How well do first-principles methods describe KPt2S3 (R-3m)?

Volume: calculated: r²SCAN+rVV10 22.51 Å³/atom; MACE-MPA-0 (machine-learned potential) 23.77 Å³/atom; r2SCAN meta-GGA 23.21 Å³/atom; the RPA on the volume (on PBEsol's orbitals) 22.77 Å³/atom; DFT (PBEsol) 22.76 Å³/atom; HSEsol 22.7 Å³/atom; HSE06 hybrid DFT 23.47 Å³/atom; PET-OMAD-S (machine-learned potential) 22.85 Å³/atom; DFT (PBE) 24.09 Å³/atom; optB86b-vdW 22.74 Å³/atom | measured: 22.63 Å³/atom (diffraction)
Lattice constant c: calculated: r2SCAN meta-GGA 19.19 Å; DFT (PBEsol) 18.95 Å | measured: 19.14 Å (rhombohedral R-3m, hexagonal axes, single crystal, X-ray diffraction)
Lattice constant a: calculated: DFT (PBEsol) 7.075 Å; r2SCAN meta-GGA 7.089 Å | measured: 7.01 Å (rhombohedral R-3m, hexagonal axes, single crystal, X-ray diffraction)